In the lab, Cr2O3 (R-3c) shows an ordered moment of 2.76 μB (for Cr, extrapolated to 0 K). HSE06 predicts that bixbyite-type Cr2O3 has a max. atomic moment of 2.46 μ_B, a magnetisation μ0M of 0.18 T and an energy gain of the FM state over the most stable alternative spin configuration of -6 meV per magnetic atom. r2SCAN+U predicts that rhombohedral MoMgF6 (R-3) (remark: the magnetic order is undecided) has a max. atomic moment of 1.13 μ_B, a magnetisation μ0M of 0.22 T and an energy gain of the FM state over the most stable alternative spin configuration of 0.0 meV per magnetic atom. r2SCAN+rVV10 gives GdBiS3 (R3c) (remark: the magnetic order is undecided) a max. atomic moment of 6.96 μ_B, a magnetisation μ0M of 0.61 T and an energy gain of the FM state over the most stable alternative spin configuration of 0.0 meV per magnetic atom. r2SCAN+rVV10 predicts that cubic Laves phase Ru2La (remark: the magnetic order is undecided) has a max. atomic moment of 0.17 μ_B, a magnetisation μ0M of 0.06 T, a magnitude of the spin polarisation of the Fermi-level density of states of 42 % and an energy gain of the FM state over the most stable alternative spin configuration of 1.7 meV per magnetic atom. r2SCAN+rVV10 gives orthorhombic TiLaOS2 (Pnma) a max. atomic moment of 0.53 μ_B, a magnetisation μ0M of 0.00 T and an energy gain of the FM state over the most stable alternative spin configuration of -34.8 meV per magnetic atom. As measured, HoFeO3 (Pnma) has an ordered moment of 7.5 μB (for Ho, 1.25 K, neutron powder diffraction) and a saturation magnetisation of 0.00917 T (orthoferrite, weak net moment of canted antiferromagnet). r²SCAN gives HoFeO3 (Pnma) (remark: 4f moments left out) a max. atomic moment of 3.80 μ_B, a magnetisation μ0M of 0.00 T and an energy gain of the FM state over the most stable alternative spin configuration of -280 meV per magnetic atom. r²SCAN predicts that cubic Al2CoSc (Fm-3m) has a max. atomic moment of 0.96 μ_B, a magnetisation μ0M of 0.00 T, a magnitude of the spin polarisation of the Fermi-level density of states of 0.0 % and an energy gain of the FM state over the most stable alternative spin configuration of -26.8 meV per magnetic atom. r²SCAN gives tetragonal Ni6SiTe2 (I4mm) (remark: the magnetic order is undecided) a max. atomic moment of 0.09 μ_B, a magnetisation μ0M of 0.02 T, a magnitude of the spin polarisation of the Fermi-level density of states of 1 % and an energy gain of the FM state over the most stable alternative spin configuration of 1 meV per magnetic atom. In experiments on CrDyO3 (Pnma), the ordered moment is 9.6 μB (for Dy, 1.5 K). r2SCAN+U gives orthorhombic CrDyO3 (remark: 4f moments left out) a max. atomic moment of 2.37 μ_B, a magnetisation μ0M of 0.00 T and an energy gain of the FM state over the most stable alternative spin configuration of -25 meV per magnetic atom. r2SCAN+rVV10 gives orthorhombic LiN (Immm) (remark: the magnetic order is undecided) a max. atomic moment of 0.11 μ_B, a magnetisation μ0M of 0.16 T, a magnitude of the spin polarisation of the Fermi-level density of states of 11 % and an energy gain of the FM state over the most stable alternative spin configuration of 3 meV per magnetic atom. r²SCAN predicts that Rh2FeAl (Fm-3m) has a max. atomic moment of 3.44 μ_B, a magnetisation μ0M of 0.99 T, a magnitude of the spin polarisation of the Fermi-level density of states of 77 % and an energy gain of the FM state over the most stable alternative spin configuration of 39 meV per magnetic atom. r2SCAN+rVV10 gives 2H-NbS2 a max. atomic moment of 0.42 μ_B, a magnetisation μ0M of 0.00 T and an energy gain of the FM state over the most stable alternative spin configuration of -6 meV per magnetic atom. r²SCAN predicts that orthorhombic GaY (Cmcm) has a max. atomic moment of 0.10 μ_B, a magnetisation μ0M of 0.06 T, a magnitude of the spin polarisation of the Fermi-level density of states of 42 % and an energy gain of the FM state over the most stable alternative spin configuration of 11.2 meV per magnetic atom. r²SCAN predicts that cubic RhH (F-43m) has a max. atomic moment of 0.50 μ_B, a magnetisation μ0M of 0.44 T, a magnitude of the spin polarisation of the Fermi-level density of states of 62 % and an energy gain of the FM state over the most stable alternative spin configuration of 39.4 meV per magnetic atom. r2SCAN+U predicts that garnet-type Cr2Li3Na3F12 (remark: the magnetic order is undecided) has a max. atomic moment of 2.42 μ_B and a magnetisation μ0M of 0.30 T. r²SCAN gives CaMoO3 (Pnma) a max. atomic moment of 0.86 μ_B, a magnetisation μ0M of 0.00 T, a magnitude of the spin polarisation of the Fermi-level density of states of 0.0 % and an energy gain of the FM state over the most stable alternative spin configuration of -90 meV per magnetic atom. GGA-PBE predicts that LaMn2B6 (Immm) has a max. atomic moment of 1.27 μ_B, a magnetisation μ0M of 0.00 T, a magnitude of the spin polarisation of the Fermi-level density of states of 0.0 % and an energy gain of the FM state over the most stable alternative spin configuration of -30 meV per magnetic atom. r²SCAN predicts that orthorhombic SnNiPa (Pnma) has a max. atomic moment of 0.83 μ_B, a magnetisation μ0M of 0.00 T and an energy gain of the FM state over the most stable alternative spin configuration of -21 meV per magnetic atom. As measured, CrSBr (orthorhombic FeOCl-type, Pmmn) has an ordered moment of 3.09 μB (for Cr, 1.8 K, neutron powder diffraction). As measured, CrSBr (orthorhombic layered van der Waals, Pmmn) has a saturation moment per atom of 0.9167 μB (single crystal, in a saturating field, magnetization). r2SCAN+rVV10 predicts that tetragonal CrSBr (I41md) has a max. atomic moment of 2.80 μ_B, a magnetisation μ0M of 0.55 T and an energy gain of the FM state over the most stable alternative spin configuration of 41 meV per magnetic atom. r2SCAN+D4 gives tetragonal Ti5Te2 (I4/mmm) (remark: the magnetic order is undecided) a max. atomic moment of 0.06 μ_B, a magnetisation μ0M of 0.01 T, a magnitude of the spin polarisation of the Fermi-level density of states of 7 % and an energy gain of the FM state over the most stable alternative spin configuration of 0.4 meV per magnetic atom. HSE06 gives monoclinic MoCrMgO4 (C2) a max. atomic moment of 2.46 μ_B and a magnetisation μ0M of 0.00 T. r²SCAN gives trigonal Co4Fe5Si3 (P3m1) a max. atomic moment of 2.94 μ_B, a magnetisation μ0M of 1.44 T, a magnitude of the spin polarisation of the Fermi-level density of states of 80 % and an energy gain of the FM state over the most stable alternative spin configuration of 47 meV per magnetic atom. r²SCAN gives hexagonal CrWP2 (P-6m2) a max. atomic moment of 2.44 μ_B, a magnetisation μ0M of 0.00 T, a magnitude of the spin polarisation of the Fermi-level density of states of 0.0 % and an energy gain of the FM state over the most stable alternative spin configuration of -92 meV per magnetic atom. r²SCAN gives hexagonal InLu2 (P63/mmc) (remark: the magnetic order is undecided) a max. atomic moment of 0.13 μ_B, a magnetisation μ0M of 0.06 T, a magnitude of the spin polarisation of the Fermi-level density of states of 36 % and an energy gain of the FM state over the most stable alternative spin configuration of 1 meV per magnetic atom. r²SCAN predicts that monoclinic PtRuLa6 (P21/m) has a max. atomic moment of 0.09 μ_B, a magnetisation μ0M of 0.05 T, a magnitude of the spin polarisation of the Fermi-level density of states of 2 % and an energy gain of the FM state over the most stable alternative spin configuration of 6 meV per magnetic atom. r²SCAN gives La3Lu4Pd2Ag3 (P4/mmm) a max. atomic moment of 0.31 μ_B, a magnetisation μ0M of 0.00 T, a magnitude of the spin polarisation of the Fermi-level density of states of 0.0 % and an energy gain of the FM state over the most stable alternative spin configuration of -16 meV per magnetic atom. r²SCAN gives cubic Be3Co (Pm-3m) a max. atomic moment of 1.17 μ_B, a magnetisation μ0M of 0.00 T, a magnitude of the spin polarisation of the Fermi-level density of states of 0.0 % and an energy gain of the FM state over the most stable alternative spin configuration of -72 meV per magnetic atom. r2SCAN+rVV10 predicts that tetragonal CrCs2Cl6 (I4/mmm) (remark: the magnetic order is undecided) has a max. atomic moment of 1.96 μ_B, a magnetisation μ0M of 0.00 T and an energy gain of the FM state over the most stable alternative spin configuration of -1 meV per magnetic atom. r²SCAN gives orthorhombic MoTi3 (Cmcm) (remark: the magnetic order is undecided) a max. atomic moment of 0.53 μ_B, a magnetisation μ0M of 0.00 T and a magnitude of the spin polarisation of the Fermi-level density of states of 0.0 %. r²SCAN gives RuZn3 (I4/mmm) a max. atomic moment of 0.72 μ_B, a magnetisation μ0M of 0.00 T, a magnitude of the spin polarisation of the Fermi-level density of states of 0.0 % and an energy gain of the FM state over the most stable alternative spin configuration of -10 meV per magnetic atom. r2SCAN+rVV10 predicts that MnCd2P2 (C2/m) has a max. atomic moment of 4.34 μ_B, a magnetisation μ0M of 0.00 T and an energy gain of the FM state over the most stable alternative spin configuration of -18 meV per magnetic atom. r2SCAN+U+rVV10 predicts that CrBO3 (R-3c) has a max. atomic moment of 2.46 μ_B, a magnetisation μ0M of 0.00 T and an energy gain of the FM state over the most stable alternative spin configuration of -1 meV per magnetic atom.